First-principles data

Compound	Symmetry	System	Theory	Remark	ω<sub>max</sub>(Γ) [1/cm]	experiment
ZrSSe	-	2D slab	GFN1-xTB (tight binding)	without LO-TO splitting	271	-
scandium gallium nitride (ScGa<sub>3</sub>N<sub>4</sub>)	#221	+1.5% biaxial strain parallel to (110), zero out-of-plane strain	SevenNet-l3i5 (machine-learned potential)	without LO-TO splitting	528	-
lead bismuth selenide (Pb<sub>2</sub>Bi<sub>2</sub>Se<sub>5</sub>)	#164	-	r2SCAN+rVV10	without LO-TO splitting	174	-
HP3-silicon disulfide	-	ε = -4.5% along [100], all other strain components zero	DFT-PBE	without LO-TO splitting	541	unstrained SiS2 (bulk chain structure of edge-sharing tetrahedra, Ibam): highest zone-centre phonon 630 cm⁻¹ (Raman)